In experiments on Ir2Ca (Fd-3m), the band gap is 0 eV (a metal, no gap). At the r²SCAN level, C15 Ir2Ca shows a calculated band-gap energy of 0.0 eV.
At the r2SCAN+rVV10 level, Mn2NbSn (space group Fm-3m) shows a calculated band-gap energy of 0.0 eV.
At the HSE06 level, Cs3Hg2SnBi intermetallic (space group P2_1/m) shows a calculated band-gap energy of 0.9 eV.
According to r2SCAN+U, the erbium nickel scandium oxide ErNi2ScO5 (space group P-1) (remark: 4f levels left out) has a calculated band-gap energy of 2.8 eV.
According to r²SCAN, the zinc chromium nitride ZnCr4N5 (space group I4/m) has a calculated band-gap energy of 0.0 eV.
At the r2SCAN+U level, the copper nickel scandium oxide Cu5NiSc6O13 (space group P-6m2) shows a calculated band-gap energy of 0.0 eV.
According to r²SCAN, the niobium indium silicide Nb3In6Si (space group Cm) has a calculated band-gap energy of 0.0 eV.
According to r²SCAN, CsSbO3 (space group R-3) has a calculated band-gap energy of 3.4 eV.
According to r2SCAN+rVV10, the actinium zinc phosphide Ac2Zn3P4 (space group Pmn2_1) (no spin) has a calculated band-gap energy of 0.2 eV.
At the HSE06 level, the cesium tungsten sulfide Cs4WS5 (space group P2_1) shows a calculated band-gap energy of 1.4 eV.
According to r2SCAN+rVV10, the indium tin antimonide InSn2Sb (space group R3m) has a calculated band-gap energy of 0.0 eV.
According to r²SCAN, LiNb3V8In4 intermetallic (space group Pm-3m) has a calculated band-gap energy of 0.0 eV.
At the HSE06 level, TiGe2O6 (space group C2/c) shows a calculated band-gap energy of 5.1 eV.
According to r2SCAN+rVV10, the tungsten molybdenum oxide WMoO5 (space group P2_1) has a calculated band-gap energy of 0.0 eV.
According to r2SCAN+U, the sodium manganese oxide Na4MnO4 (space group P-1) has a calculated band-gap energy of 1.0 eV.
At the r2SCAN+rVV10 level, GaNbMoO7 (space group P-3) shows a calculated band-gap energy of 3.5 eV.